First-principles data

- hexagonal Au2Ta4N3 (P63/mmc): r2SCAN formation energy -0.89 eV/atom
- double perovskite La2MgTiO6: HSE06 computed band gap 5.01 eV
- VSeS (Imma), (100) surface: PBEsol surface energy 0.43 J/m2
- Pd11Ag24Bi (Cm): r2SCAN bulk modulus 121 GPa
- hexagonal Mn3Fe3SiBP (P-6), (11-21) surface: r2SCAN surface energy 1.98 J/m2
- rhombohedral Co3Ga3Ge (R-3m): r2SCAN density 8.40 g/cm³, energy above competing phases 73 meV/atom, cohesive energy 3.89 eV/atom, states at Fermi level 0.40 per eV per atom
- TbIr2Si2 (P4/nmm), (001) surface: r2SCAN surface energy 1.85 J/m2
- SrGe4O9 (P321): HSE06 magnetic moment 0.00 μB/atom
- rhombohedral La4HfN5 (R-3m), (10-14) surface: r2SCAN surface energy 0.88 J/m2
- Sr6LaCuNi4Te4O24 (P-1): r2SCAN+U formation energy -2.10 eV/atom
- Os4GeSi5 (P21212), (011) surface: r2SCAN (remark: may be polar) surface energy 2.08 J/m2
- MgSc4Al6O16 (C2/m): r2SCAN volume 11.2 Å³/atom
- tetragonal BaCa(O2)2 (P4/mbm): r2SCAN magnetic moment 0.00 μB/atom
- NaLi2BO3 (Pmmn): r2SCAN volume 9.5 Å³/atom [experiment: NaLi2BO3 (P21/c): volume 9.78 Å³/atom (diffraction)]
- orthorhombic Hf3NiAu2Al2Sn (Imm2): PBEsol formation energy -0.55 eV/atom
- trigonal Al2S3 (P321), (0001) surface: r2SCAN+rVV10 surface energy 0.10 J/m2